crystal	space group	system	functional	remark	result	lab value
Bi2Mo3Zr3	R32	(0001)-plane biaxial strain: -3%	r2SCAN+SOC	doubtful	density of electronic states g(E) within roughly 0.2 eV on either side of the Fermi level 0.495 states/eV per atom	-
SiC3	R3m	(0001) plane strained biaxially by +1.5%, remaining dimensions unchanged	SevenNet-0 (machine-learned potential)	-	elastic strain energy 7.999 meV atom⁻¹; mean in-plane stress σ_∥ (positive = tensile) 10.37 GPa	-
cubic ZnTe	-	-	GGA-PBE	-	volume 30 A^3/atom	volume 28.22 Å³/atom (diffraction)
SnGeS3Se	Ima2	(001) plane strained biaxially by +3%, remaining dimensions unchanged	GGA-PBE	-	elastic strain energy 11.64 meV atom⁻¹; mean in-plane stress σ_∥ (positive = tensile) 2.440 GPa	-
wurtzite MgTe	-	+2% uniaxial deformation along [1-100]	DFT-LDA	-	direction-averaged hole mass m_h (harmonic mean) 0.428 m₀; stress along the uniaxial loading direction (positive for tension) 0.737 GPa	-
Co2RuSi6	P-3m1	-	DFT-LDA	-	computed E_gap 0.0 eV	-
In6Te2Se3S	Cm	-	PET-OMAD-S+D3(BJ) (machine-learned potential)	-	volume 29 A^3/atom	-
ZnMgCd2S4	P222_1	-	MACE-MPA-0 (machine-learned potential)	-	volume 24 A^3/atom	-
beta-Si3N4	P6_3/m	-	GGA-PBE	doubtful: it includes the strain energy of another functional's geometry	E − E(Fd-3m) -143.5 meV atom⁻¹	-
Cr2Ti2HfN5	R3m	-	SevenNet-l3i5 (machine-learned potential)	-	volume 10 A^3/atom	-
Zr2ScC3	I4/mmm	(110) plane strained biaxially by +4.5%, remaining dimensions unchanged	BLYP	-	density of electronic states g(E) within roughly 0.2 eV on either side of the Fermi level 0.393 states/eV per atom; elastic strain energy 65.96 meV atom⁻¹; mean in-plane stress σ_∥ (positive = tensile) 15.46 GPa	-
Pd2PtFe9	Cmmm	+1.8% [100]/[010] shear strain	DFT-LDA	-	magnetic moment 1.9 μ_B/atom	-
cubic BaZrO3	Pm-3m	-0.75% biaxial strain in the (001) plane	GW (G₀W₀@PBEsol)	-	computed smallest direct gap 5.004 eV	unstrained BaZrO3 (cubic perovskite, Pm-3m): smallest direct gap 4.86 eV (UV-visible transmittance)
Sn2GeSi3N8	Pm	+1.2% uniaxial deformation along [001]	HSE06@PBE	-	computed smallest direct gap 3.204 eV	-
LaLuCO	R3m	-	SevenNet-0 (machine-learned potential)	-	ΔE_f -1.7 eV atom⁻¹	-
AlGaInP3	P3m1	-	GGA-PBEsol	-	elastic stiffness coefficient c13 41.87 GPa; elastic stiffness coefficient c33 154.0 GPa; elastic stiffness coefficient c44 36.15 GPa	-
NbVLi2O6	R3	-	PET-MAD-S 1.6 (machine-learned potential)	-	elastic stiffness coefficient c44 35.51 GPa	-
Zn2As2O7	C2/m	-	GGA-PBE	-	direction-averaged hole mass m_h (harmonic mean) 1.663 m₀	-
cubic TiBaO3	Pm-3m	(110)-plane biaxial strain: -3%	GLLB-SC	-	m_e* 0.70 m₀	unstrained TiBaO3 (phase not stated): electron mass 10 m_e (smallest effective mass, slightly oxygen-deficient)
GaAlIn2O6	R3	under an applied pressure of 3 GPa	GGA-PBEsol	-	m_e* 0.24 m₀	-
ReMgSr2O6	Fm-3m	-	r²SCAN	-	volume 12 A^3/atom	ReMgSr2O6 (I4/mmm): volume 12.30 Å³/atom (diffraction)
ZrNbCN	P4/mmm	-0.5% biaxial strain in the (001) plane	GGA-PBE	-	volume 12 A^3/atom	-
Ti3Zr3C2N4	Cm	+2% uniaxial deformation along [010]	r²SCAN	-	lattice constant a 16.30 Å; b-axis lattice constant 3.218 Å; length of lattice vector c 5.454 Å; calculated density 6.125 g/cm³; average distance from each atom to its closest neighbor 2.184 Å; distance from carbon to the closest atom in its first coordination shell 2.175 Å	-
NaKH4N2	Pm	under an applied pressure of 1.5 GPa	GGA-PBE	-	m_e* 0.43 m₀	-